Within r²SCAN+rVV10, In4Ga2P3As3 (P3m1) (at 4 GPa) is found to have a V/N of 24 Å^3/atom.
intermetallic NbTiMo4 (P3m1, #156) was studied in PET-MAD-S 1.6 (machine-learned potential), where its Hill-averaged shear modulus GH equals 67.20 GPa, its modulus of elasticity (Hill average) equals 177.2 GPa, its C11 equals 249.9 GPa, its C12 equals 120.9 GPa, its C13 equals 119.3 GPa and its C33 equals 247.6 GPa.
the indium tantalum oxide InTaO4 (C2/m, #12) was studied in r²SCAN+D3(BJ), where its static relative permittivity equals 11.
Within vdW-DF2, ZrPt2S2Se4 (P3m1, #156) (+1.5% shear strain between [11-20] and [1-100]) (remark: doubtful: the gap is so narrow that the bands may be crossed or inverted) is found to have a calculated minimum direct band gap of 0.595 eV.
the barium strontium chloride Ba2SrCl6 (P-62m, #189) was studied in r²SCAN+D3(BJ), where its lowest zone-centre optic mode frequency (negative when imaginary) equals 57.82 1/cm, its mean clamped-ion dielectric constant equals 3.130, its static refractive index n(0) averaged over directions equals 1.769 and its ne − no equals -0.028.
Within BEEF-vdW, the barium indium oxide Ba3InO (Pm-3m, #221) is found to have a DOS within ~0.2 eV of EF of 0.977 states/eV per atom, a Hill-averaged shear modulus GH of 15.56 GPa, a modulus of elasticity (Hill average) of 40.05 GPa, a C11 of 46.79 GPa, a C12 of 23.67 GPa and a C44 of 18.98 GPa.
Within HSE06+BSE, RbNa2SbO4 (I-42m, #121) (+3% biaxial strain in the (001) plane) is found to have an EX (lowest bright state) of 3.203 eV and a RI at 589 nm (incl. excitons) of 1.833.
the silver copper antimonide AgCuSb (F-43m, #216) was studied in PET-OMAD-S (machine-learned potential), where its lowest zone-centre optic mode frequency (negative when imaginary) equals 114.0 1/cm.
the magnesium silver tin telluride MgAg2SnTe4 (I-42m, #121) was studied in HSEsol, where its calculated bandgap energy equals 0.7 eV.
Within DFT-r2SCAN, MgCdZn2S4 (Cm) (+0.8% biaxial strain in the (001) plane) is found to have a lattice constant a of 13.16 Å, a lattice constant b of 3.960 Å, a length of lattice vector c of 6.815 Å, a density of 3.762 g/cm³, an average distance from each atom to its closest neighbor of 2.379 Å and a shortest Cd nearest-neighbour distance of 2.523 Å.
BiAlS3 (P21/m) was studied in DFT-r2SCAN, where its lowest zone-centre optic mode frequency (negative when imaginary) equals 43.36 1/cm, its directionally averaged lattice thermal conductivity κL at room temperature equals 3.347 W/(m K) and its mean κ_lat of the monoisotopic crystal at room temperature equals 3.356 W/(m K).
SrCuSF (P4/nmm) was studied in DFT-r2SCAN (remark: without LO-TO splitting), where its top zone-centre optical mode equals 330 1/cm.
Within DFT-PBEsol, the potassium indium bromide K2InBr5 (C2, #5) is found to have a lowest zone-centre optic mode frequency (negative when imaginary) of 24.15 1/cm, a mean clamped-ion dielectric constant of 2.839 and a static refractive index n(0) averaged over directions of 1.685.
Within HSE06+D3, YClBr2 (C2/m, #12) (+1.5% biaxial strain in the (001) plane) is found to have a calculated minimum direct band gap of 5.394 eV, a strain energy Es of 1.628 meV per atom and a ⟨σ∥⟩ (tension positive) of 0.550 GPa.
BaCu4As2 (Cmmm) (at 10 GPa) was studied in DFT-HSE06, where its V/N equals 17 Å^3/atom. In the lab, BaCu4As2 (R-3m) at ambient pressure shows a volume of 18.09 Å³/atom (diffraction).
Al3PSb2 (I-4m2, #119) (-1% biaxial strain in the (110) plane) was studied in DFT-r2SCAN (remark: without LO-TO splitting), where its top zone-centre optical mode equals 391 1/cm.